Computed values

| Compound | Space group | Case | Method | Remark | Result | expt. |
|---|---|---|---|---|---|---|
| Se–W pair (neutral atoms, isolated) | - | lowest electronic state found, spin-unrestricted | scalar-relativistic ωB97M-V | unlike r2SCAN's | net number of unpaired spins (2.2 Å apart) 2 | - |
| bare Pt(111) | - | one impact of a neutral 6.8 eV Xe atom, incident at 45° from the normal, on a line that passes 1.61 Å from Pt at the top and 1.20 Å from Pt at the top, slab at 0 K, depths below the host's highest atom, negative above it | r2SCAN molecular dynamics | one trajectory, not a mean | gain in potential energy (at 1.3 fs) -0.06 eV; gain in potential energy (at 24 fs) -0.11 eV; gain in potential energy (at 44.4 fs) -0.12 eV; gain in potential energy (at 64.8 fs) -0.03 eV; gain in potential energy (at 85.6 fs) 0.63 eV; gain in potential energy (at 103.6 fs) 1.67 eV | - |
| iridium monosilicide (IrSi) | Pnma | (001) surface plane, outer planes as cut: Ir/Si/Si/Ir at depths of 0.0/0.9/1.7/2.6 Å, axes: 5.6 × 3.3 × 6.3 Å | r2SCAN+rVV10//rev-vdW-DF2 | not checked against measurements | work function 4.97 eV | IrSi (Pnma): work function = 5.08 eV (photoemission in UHV) |
| fragmentation of an isolated Si(SiCl<sub>3</sub>)Cl<sub>2</sub> molecule into SiCl<sub>2</sub>⁻ and SiCl<sub>3</sub> upon electron attachment | - | - | PBE0-D3(BJ)//ωB97X-D3(BJ) | not checked against measurements | thermochemical threshold energy at 0 K 0.39 eV | - |
| monoclinic zirconia | P2<sub>1</sub>/c | H<sub>i</sub>-O<sub>i</sub> pair, charge -1, C1 symmetry, local vibrational mode: the 3rd highest of 3, a bend or wag of H across its bond to O | PBEsol at r2SCAN's lattice | may lie within the host's longitudinal optical band | harmonic wavenumber 825 cm-1 | - |
| amorphous SiO2 with 4.1 OH per nm² | - | (cyclopentadienyl)tris(dimethylamido)hafnium adsorbed on a full inhibitor layer of benzotriazole (bound by benzotriazole + OH* → C6H4N3* + H2O; 2.1 per nm²), 1.45 nm² cell | HSE06-D3(BJ)//r2SCAN+rVV10 | not checked against measurements; one patch of a glass that a learned potential made; the slab has a lower form | molecular adsorption energy (negative if bound) -1.08 eV | - |
| P–Cd pair (neutral atoms, isolated) | - | lowest electronic state found, head-on collision, by centre-of-mass energy | scalar-relativistic MP2 | not checked against measurements; less sure, as one determinant describes the pair poorly | distance of closest approach (at 1000 eV) 0.551 Å | - |
| free-standing Hf<sub>0.5</sub>Zr<sub>0.5</sub>O<sub>2</sub> slab (parent phase: polar orthorhombic Pca21, orientation: (010), cation layers: 6) | - | polar axis c, Hf and Zr in alternate planes, with 2 NH3 taken up on each face per 27 Å² cell | r2SCAN+rVV10 | not checked against measurements; sensitive to the arrangement of H; the k-mesh can miss a band edge | ionisation energy (mean of both faces) 4.57 eV | - |
| [Cr(H<sub>2</sub>O)<sub>6</sub>]³⁺(aq) | - | octahedral, quartet | ωB97M-V/SMD//B3LYP-D4 with 12 explicit outer waters | - | mean total intrinsic atomic orbital charge on the outer waters 1.02 e | - |
| the aqueous cleavage of the Ge-Sn bond of GeH2(OH)-SnH3 (a cluster model of GeSn) by HF | - | 3 further explicit waters, etchant at 1 mol/L, associative path | LC-ωPBE-D3(BJ)/SMD//B3LYP-D4 | this method missed its lab check | Gibbs energy of the reactant complex relative to the separated reactants (25 °C) 14.9 kJ/mol; Gibbs energy of the first transition state relative to the separated reactants (Ge-F forms and 4 H transfers, 25 °C) 63.2 kJ/mol; Gibbs energy of the first intermediate relative to the separated reactants (adduct, 25 °C) 12.1 kJ/mol; Gibbs energy of the second transition state relative to the separated reactants (Ge-Sn breaks and H transfer, 25 °C) 122.0 kJ/mol; Gibbs energy of the second intermediate relative to the separated reactants (with the bond broken and a new group on the center, 25 °C) 125.3 kJ/mol; Gibbs energy of the third transition state relative to the separated reactants (H transfer, 25 °C) 124.5 kJ/mol | - |
| SiH<sub>3</sub>SiH<sub>2</sub> adsorbed on Mo(110) already carrying 2.9 (CH<sub>3</sub>)<sub>3</sub>CN adsorbates per square nanometre | - | 1.75 nm² cell | RPBE//rev-vdW-DF2 | the same calculation in rev-vdW-DF2 missed its lab check on clean surfaces; an adsorbed state may be short-lived; the clean surface's cell may differ in width | change in adsorption energy from the clean surface (positive if weaker) 0.76 eV | - |
| transition-state structure for H diffusing into the Ir(111) slab | - | the most weakly bound atom of an adsorbed layer of 15.5 H atoms/nm² (9 per cell), with the others left on the surface, between its most stable site on the surface and that up to 2.15 Å deep | rev-vdW-DF2 | rough, as the saddle is mainly a motion of other atoms | vibrational frequency of H in the fixed host (lower of two modes across the path) 1023 cm⁻¹; vibrational frequency of H in the fixed host (higher of two modes across the path) 1082 cm⁻¹ | - |
| amorphous In-Ga-Zn oxide (In:Ga:Zn = 3:1:1) | - | O atom (bonded to 1 In and 3 Zn; 3.80 Å from the defect) at an O vacancy holding one H (charge +1; as H on metal; the missing O was bonded to 2 In and 1 Zn; nearest metals In at 1.8 Å, Zn at 1.9 Å, In at 2.1 Å, In at 3.3 Å and Zn at 3.4 Å) | LAK on r2SCAN geometries | such values missed their lab check; a learned potential made the glass; includes a lasting rearrangement of the glass; the sign means little, as η is near 1 | quadrupole coupling C_Q of ¹⁷O 2.41 MHz | - |
| shorted capacitor of wurtzite Al0.67Sc0.33N (0001) on Ti-ended TiN(111) and under Ru(0001) | - | 8 cation planes thick, ordered alloy with zigzag chains of the rarer cation, rock-salt TiN and hcp Ru strained to fit the film, abrupt single-domain model, polarized toward the top interface, at the interface that the polarization points away from | r2SCAN+rVV10 | not checked against measurements; the bottom electrode is strained by up to 5.6% | distance from the film's outermost cations to the electrode's first plane 2.46 Å; buckling of the electrode's first plane 0.08 Å; Bader charge of the nearer half of the electrode 5.92 e/nm²; mean Bader charge of the film's outermost N -2.18 e; greatest height of the film's N beyond its outermost cations 0.85 Å | - |
| amorphous InGaZnO_x (In/Ga/Zn molar ratio 2/2/1) | - | In atom (bonded to 6 O; 4.00 Å from the defect) at interstitial H (charge -1; as H on metal; nearest metals Ga at 1.6 Å, In at 2.7 Å, Zn at 2.8 Å, In at 3.1 Å and Ga at 3.5 Å) | LAK on r2SCAN geometries | such values missed their lab check, which had only other elements; a learned potential made the glass; usually not the lowest form at this charge; includes a lasting rearrangement of the glass | quadrupole coupling C_Q of ¹¹⁵In 239 MHz | - |
| bare W(110) surface | - | reaction Hf(NMe2)4 → C8H23HfN4* + H* (by C-H scission; Hf(NMe2)4 = tetrakis(dimethylamido)hafnium) at a full inhibitor layer of 3-hexyne (bound by hexyne → C6H9* + ½ H2; 3.4 per nm²), 1.48 nm² cell | rev-vdW-DF2//r2SCAN+rVV10 | not checked against measurements; a product has no bond to the surface, and might desorb | reaction energy (from the separated reactants to the adsorbed products) 0.27 eV | - |
| silicon-I | - | B<sub>i</sub> center, in the lowest form on its migration path | HSE06 | the same calculation in r2SCAN missed its lab check | relaxation volume (charge -1, Fermi level at the valence band top) 1.1 Å³; relaxation volume (charge -1, Fermi level at the conduction band bottom) 3.9 Å³ | - |
| the aqueous cleavage of the Ti-N bond of Ti(OH)3-NHTi(OH)3 (a cluster model of the oxidised surface of a nitride of Ti) by HF with H3O⁺ | - | 3 further explicit waters, etchant at 1 mol/L, its parts already together, a path on which the metal first binds the new group | ωB97M-V/SMD//B3LYP-D4 | this method missed its lab check; includes the metal's uptake of water; the metal may hold too few waters; forms with a further bridge, which can be much lower, were left out | Gibbs energy of the reactant complex relative to the separated reactants (25 °C) -58.1 kJ/mol; Gibbs energy of the first transition state relative to the separated reactants (Ti-F forms, 25 °C) -44.8 kJ/mol; Gibbs energy of the intermediate relative to the separated reactants (with the bond whole and a new group other than water on the metal, 25 °C) -95.9 kJ/mol; Gibbs energy of the second transition state relative to the separated reactants (Ti-N breaks, 25 °C) -75.0 kJ/mol; Gibbs energy of the product complex relative to the separated reactants (25 °C) -148.9 kJ/mol | - |
| NaHg<sub>2</sub> | P6/mmm | r2SCAN structure | LAK | the lattice has imaginary phonons at 295 K in one or more functionals | ballistic conductance per area (across the (0001) plane) 0.651 ×10¹⁵ S/m²; ballistic conductance per area (across the (10-10) plane) 0.513 ×10¹⁵ S/m²; ballistic conductance per area (across the (11-20) plane) 0.512 ×10¹⁵ S/m²; ballistic conductance per area (across the (10-11) plane) 0.583 ×10¹⁵ S/m² | - |
| bare Si(100), with buckled dimers (p(2×2)) versus amorphous Si2N2O with 1.7 NH2, 3.4 OH and 3.4 NH per nm² | - | initial uptake of GeCl4 with no inhibitor, precursor at 10 Pa | transition-state theory on HSE06-D3(BJ)//r2SCAN+rVV10 (no better than guessing on published processes) | r2SCAN+rVV10 missed its lab check on sticking probabilities; first steps on ideal surfaces, not a film's selectivity; one patch of a glass that a learned potential made; the slab has a lower form; this approach missed its lab check on selectivity; uptake on bare Si may be too low | log10 of the uptake rate on bare Si over that on Si2N2O (400 °C) 4.1; log10 of the uptake rate on bare Si over that on Si2N2O (500 °C) 3.9; log10 of the uptake rate on bare Si over that on Si2N2O (600 °C) 3.6 | - |
| 3C-silicon carbide | - | Te<sub>C</sub> center, charge +2, no free-carrier scattering, 1e20 defects/cm³ | HSE06 (partly with r2SCAN force constants) + T-matrix and Boltzmann transport | the same calculation in r2SCAN missed its lab check on dopants that give free carriers; may not be converged in the phonon mesh | lattice thermal conductivity at 300 K (with only the defect's mass change) 193 W/(m K) | - |
| InGaZnO<sub>4</sub>:Ti (R3m) at a doping concentration of 7.7×10²⁰ cm⁻³ (6.25% of Zn replaced) | - | crystal with Ga and Zn in separate layers, periodic array of neutral dopants, at the undoped r2SCAN lattice, no spin-orbit coupling | TASK on r2SCAN geometries | not checked against measurements | calculated band gap of the undoped host 2.672 eV | - |
| SiO<sub>2</sub> on (111) silicon | - | O atom (bonded to 2 Si at 1.64 Å with an angle of 122°; 2.6 Å from the defect's centre; 2.6 Å into the amorphous SiO2 from the interface) at an O vacancy (charge 0; 2.2 Å into the amorphous SiO2 from the interface) in a stack | HSE06 | one small model of the interface | intrinsic-atomic-orbital (IAO) charge of O (ground state) -0.92 e | - |
| CH3F adsorbed on Ru(0001), with a quarter layer of O in hcp hollows (2×2) | - | coverage 0.99 per nm², intact | r2SCAN+rVV10 | not checked against measurements | adsorption energy (negative if bound) -0.62 eV | - |
| one copper atom on an unsupported 1H-phase MoS<sub>2</sub> monolayer with one sulfur vacancy on the upper side | - | where it lands from above | r2SCAN+rVV10 | - | Bader charge of Cu 0.11 e; Hirshfeld moment of Cu 0.11 μB; net spin moment 1 μB; shortest Cu-Mo distance 2.59 Å | - |
| CH<sub>4</sub>/a-Si<sub>2</sub>N<sub>2</sub>O (surface groups per nm²: 1.7 NH<sub>2</sub>, 3.4 OH, 3.4 NH) | - | coverage 0.85 per nm², intact | r2SCAN+rVV10 | not checked against measurements; one small patch, and a learned potential made the glass; the surface is metastable, as it has a lower form | adsorption energy (negative if bound) -0.20 eV | - |
| wurtzite GaN with Sc on 16.7% of the cation sites | - | (0001) film at +2% biaxial strain, one quasi-random Ga40Sc8N48 cell | PBEsol | not checked against measurements | static permittivity perpendicular to c (at fixed strain) 11.28; static permittivity along c (at fixed strain) 13.24 | - |
| gas-phase dissociative ionization e⁻ + CoMe(CO)2 → Co(CO)2 + CH3⁺ + 2 e⁻ | - | - | PBE0-D3(BJ)//ωB97X-D3(BJ) | not checked against measurements; the double hybrid and the other functionals disagree | thermochemical threshold energy at 0 K 11.92 eV | - |
| CF4 adsorbed on bare Rh(111) | - | coverage 1.01 per nm², intact | r2SCAN+rVV10 | this method missed its lab check | adsorption energy (negative if bound) -0.27 eV | - |
| isolated Co atom on suspended defect-free single-layer h-BN, strained 4% biaxially in tension | - | - | HSE06+rVV10 on r2SCAN+rVV10 geometries | the same calculation in r2SCAN+rVV10 missed its lab check | binding energy (at its deepest site, against the free atom, positive if bound) 0.39 eV; energy relative to the free atom (at the transition state for passing through) 3.81 eV | - |
| gas-phase reaction Al(CH3CH(CH2)CH3)2(iPr-amd) → Al(CH3CH(CH2)CH3)(iPr-amd)(CH3) + CH3CHCH2 | - | iPr-amd: N,N'-diisopropylacetamidinate | optB88-vdW//PBE0-D3(BJ) | not checked against measurements | reaction enthalpy at 298 K 75.7 kJ/mol | - |
| reaction SiCl2N(CH3)2* → SiClN(CH3)2* + Cl* on Si-terminated ZrSi2(021) (axes c < a < b) | - | - | harmonic transition-state theory on r2SCAN+rVV10//rev-vdW-DF2 | the same calculation in rev-vdW-DF2 missed its lab check on barriers; the barrier may be too low, as DFT didn't follow the whole path | log10 of the forward rate constant in s⁻¹ (200 °C) 7.1; log10 of the forward rate constant in s⁻¹ (300 °C) 7.8; log10 of the forward rate constant in s⁻¹ (400 °C) 8.4; log10 of the backward rate constant in s⁻¹ (300 °C, per site at unit coverages) 3.3 | - |